First-principles data

GaAlN2 (Pmn21), +1.2% uniaxial strain along [100] / DFT (PBE) / a-axis length: 3.210 Å / unit-cell parameter b: 5.475 Å / unit cell dimension c: 5.126 Å / density ρ: 4.598 g cm⁻³ / average distance from each atom to its closest neighbor: 1.919 Å / d_min(Al–first shell): 1.897 Å
BiNbSe4 (P-6m2) / PBE+D3(BJ) / a-axis length: 3.567 Å / unit cell dimension c: 13.08 Å / density ρ: 7.114 g cm⁻³ / average distance from each atom to its closest neighbor: 2.755 Å
AlB7N6P2 (Cm) / PBE+D3(BJ) / a-axis length: 26.75 Å / unit-cell parameter b: 2.724 Å / unit cell dimension c: 4.781 Å / density ρ: 2.382 g cm⁻³ / average distance from each atom to its closest neighbor: 1.534 Å / β angle of the conventional unit cell: 95.61 degrees
Mo2Co3Ni3 (Pmmm) / DFT (PBEsol) / a-axis length: 3.486 Å / unit-cell parameter b: 3.648 Å / unit cell dimension c: 7.112 Å / density ρ: 10.00 g cm⁻³ / average distance from each atom to its closest neighbor: 2.487 Å
ordered Na0.5Li0.5NiO2 (C2/m), under biaxial strain of -1% in the (001) plane / DFT (PBE) / a-axis length: 9.963 Å / unit-cell parameter b: 2.806 Å / unit cell dimension c: 5.428 Å / density ρ: 4.662 g cm⁻³ / average distance from each atom to its closest neighbor: 1.973 Å / d_min(Li–first shell): 2.156 Å
TbFe8Al4 (I4/mmm) / DFT (PBE) / a-axis length: 8.497 Å / unit cell dimension c: 4.939 Å
ordered Zr0.75Ti0.25Ga0.25Al0.75 (Pm) / DFT (PBE) / a-axis length: 6.002 Å / unit-cell parameter b: 3.003 Å / unit cell dimension c: 8.198 Å / density ρ: 5.307 g cm⁻³ / average distance from each atom to its closest neighbor: 2.897 Å / β angle of the conventional unit cell: 90.02 degrees
ZrNb7N8 (C2/m), under biaxial strain of +1% in the (010) plane / DFT (PBE) / a-axis length: 20.96 Å / unit-cell parameter b: 3.090 Å / unit cell dimension c: 5.518 Å / density ρ: 7.981 g cm⁻³ / average distance from each atom to its closest neighbor: 2.204 Å / d_min(N–first shell): 2.189 Å
HfNb4N5 (Immm), at 15 GPa / DFT (PBEsol) / a-axis length: 3.057 Å / unit-cell parameter b: 4.308 Å / unit cell dimension c: 15.56 Å / density ρ: 10.05 g cm⁻³ / average distance from each atom to its closest neighbor: 2.152 Å / d_min(Hf–first shell): 2.144 Å
Ca2LaVO6 (P21/c) / PBE+U / a-axis length: 5.572 Å / unit-cell parameter b: 5.936 Å / unit cell dimension c: 9.857 Å / β angle of the conventional unit cell: 124.3 degrees
InGa5N6 (Cm), under biaxial strain of +3% in the (001) plane / DFT (PBEsol) / a-axis length: 12.31 Å / unit-cell parameter b: 3.330 Å / unit cell dimension c: 7.554 Å / density ρ: 6.098 g cm⁻³ / average distance from each atom to its closest neighbor: 1.976 Å / d_min(N–first shell): 1.949 Å
CoCuAl (Imma) / DFT (PBEsol) / a-axis length: 4.593 Å / unit-cell parameter b: 4.698 Å / unit cell dimension c: 6.778 Å / density ρ: 6.788 g cm⁻³ / average distance from each atom to its closest neighbor: 2.458 Å / d_min(Co–first shell): 2.349 Å
Ga3Al2N2As3 (R3m), uniaxial strain ∥ [0001]: -1.5% / DFT (PBE) / a-axis length: 3.723 Å / unit cell dimension c: 45.53 Å / density ρ: 4.702 g cm⁻³ / average distance from each atom to its closest neighbor: 2.187 Å / d_min(Al–first shell): 2.194 Å / longest Al–X distance (X = first-shell neighbor): 2.431 Å
AuSn8Sb (C222), under biaxial strain of -1.5% in the (001) plane / DFT (PBE) / a-axis length: 6.568 Å / unit-cell parameter b: 12.32 Å / unit cell dimension c: 6.910 Å / density ρ: 7.533 g cm⁻³ / average distance from each atom to its closest neighbor: 2.941 Å / d_min(Au–first shell): 2.906 Å
AlBNP (P-6m2) / PBE+D3(BJ) / a-axis length: 3.161 Å / unit cell dimension c: 6.476 Å / density ρ: 2.453 g cm⁻³ / average distance from each atom to its closest neighbor: 1.825 Å
ordered Ge0.3Si0.7 (Imm2), under biaxial strain of +1.6% in the (001) plane / DFT (PBEsol) / a-axis length: 3.951 Å / unit-cell parameter b: 3.953 Å / unit cell dimension c: 27.11 Å / density ρ: 3.252 g cm⁻³ / average distance from each atom to its closest neighbor: 2.385 Å / d_min(Si–first shell): 2.373 Å
CoRu3Si4 (Pm), at 2 GPa / DFT (PBE) / a-axis length: 5.673 Å / unit-cell parameter b: 2.945 Å / unit cell dimension c: 6.273 Å / density ρ: 7.518 g cm⁻³ / average distance from each atom to its closest neighbor: 2.392 Å / d_min(Si–first shell): 2.344 Å
Ba2BiTaO6 (Pmm2) / DFT (PBEsol) / a-axis length: 4.050 Å / unit-cell parameter b: 7.961 Å / unit cell dimension c: 5.386 Å / density ρ: 7.273 g cm⁻³ / average distance from each atom to its closest neighbor: 2.124 Å
ordered Zr0.25Ti0.75O2 (Cm), uniaxial strain ∥ [100]: +2% / DFT (PBEsol) / a-axis length: 10.78 Å / unit-cell parameter b: 3.816 Å / unit cell dimension c: 7.615 Å / density ρ: 4.134 g cm⁻³ / average distance from each atom to its closest neighbor: 1.933 Å / d_min(O–first shell): 1.891 Å
In2S3 (R-3c) / DFT (PBEsol) / a-axis length: 6.566 Å / unit cell dimension c: 17.58 Å / density ρ: 4.946 g cm⁻³ / average distance from each atom to its closest neighbor: 2.555 Å; vs experiment: a = 6.561, c = 17.57 Å (diffraction); In2S3 (β, I41/amd): density 4.613 g/cm³ (single crystal)
ordered ScGa0.5Al0.5O3 (P-6m2) / DFT-LDA / a-axis length: 3.226 Å / unit cell dimension c: 11.50 Å / density ρ: 4.529 g cm⁻³ / average distance from each atom to its closest neighbor: 1.921 Å / d_min(O–first shell): 1.841 Å / longest O–X distance (X = first-shell neighbor): 2.107 Å
ordered In0.5GaAl0.5O3 (R3), R3 atomic arrangement with 42% mixed pairs / DFT (PBE) / a-axis length: 5.143 Å / unit cell dimension c: 13.65 Å / density ρ: 6.009 g cm⁻³ / average distance from each atom to its closest neighbor: 1.953 Å
ordered InP0.2As0.4Sb0.4 (Cm), under biaxial strain of -1.2% in the (010) plane / DFT (PBEsol) / a-axis length: 14.41 Å / unit-cell parameter b: 4.440 Å / unit cell dimension c: 10.63 Å / density ρ: 5.606 g cm⁻³ / average distance from each atom to its closest neighbor: 2.625 Å / d_min(As–first shell): 2.609 Å
CdZnO2 (Pmc21) / DFT (PBEsol) / a-axis length: 3.380 Å / unit-cell parameter b: 5.990 Å / unit cell dimension c: 5.491 Å / density ρ: 6.267 g cm⁻³ / average distance from each atom to its closest neighbor: 2.025 Å / d_min(Cd–first shell): 2.183 Å
Mg4CuSe5 (I4/mmm), under biaxial strain of -0.75% in the (001) plane / DFT (PBEsol) / a-axis length: 3.774 Å / unit cell dimension c: 27.00 Å / density ρ: 4.798 g cm⁻³ / average distance from each atom to its closest neighbor: 2.638 Å / d_min(Cu–first shell): 2.588 Å / longest Cu–X distance (X = first-shell neighbor): 2.669 Å
L12 TiCo3 / DFT (PBEsol) / a-axis length: 3.556 Å / density ρ: 8.299 g cm⁻³ / average distance from each atom to its closest neighbor: 2.514 Å; vs experiment: a = 3.614 Å (cubic)
TiWMo2Se6Te2 (Cm), under biaxial strain of +0.5% in the (100) plane / PBE+D3(BJ) / a-axis length: 26.48 Å / unit-cell parameter b: 3.353 Å / unit cell dimension c: 5.879 Å / density ρ: 7.517 g cm⁻³ / average distance from each atom to its closest neighbor: 2.563 Å / d_min(W–first shell): 2.533 Å
NaHgH3 (Pm-3m) / DFT (PBEsol) / a-axis length: 3.938 Å / density ρ: 6.162 g cm⁻³ / average distance from each atom to its closest neighbor: 2.132 Å
wurtzite AlP / DFT (PBEsol) / a-axis length: 3.859 Å / unit cell dimension c: 6.337 Å / density ρ: 2.355 g cm⁻³ / average distance from each atom to its closest neighbor: 2.365 Å / d_min(P–first shell): 2.365 Å / longest P–X distance (X = first-shell neighbor): 2.375 Å; vs experiment: AlP (cubic, F-43m): density 2.4 g/cm³ (300 K)
ZrSnSSe3 (P3m1), under biaxial strain of -2.4% in the (0001) plane / r2SCAN+D3(BJ) / a-axis length: 3.685 Å / unit cell dimension c: 12.42 Å / density ρ: 5.445 g cm⁻³ / average distance from each atom to its closest neighbor: 2.634 Å / d_min(Se–first shell): 2.673 Å / longest Se–X distance (X = first-shell neighbor): 2.684 Å
MoTeO6 (Pmn21) / rev-vdW-DF2 / a-axis length: 3.779 Å / unit-cell parameter b: 13.53 Å / unit cell dimension c: 3.808 Å / density ρ: 5.451 g cm⁻³ / average distance from each atom to its closest neighbor: 1.843 Å / d_min(O–first shell): 1.686 Å
Hf3Si3N8 (Imm2), at 16 GPa / r2SCAN meta-GGA / a-axis length: 5.610 Å / unit-cell parameter b: 6.066 Å / unit cell dimension c: 8.571 Å / density ρ: 8.331 g cm⁻³ / average distance from each atom to its closest neighbor: 1.838 Å / d_min(Hf–first shell): 1.993 Å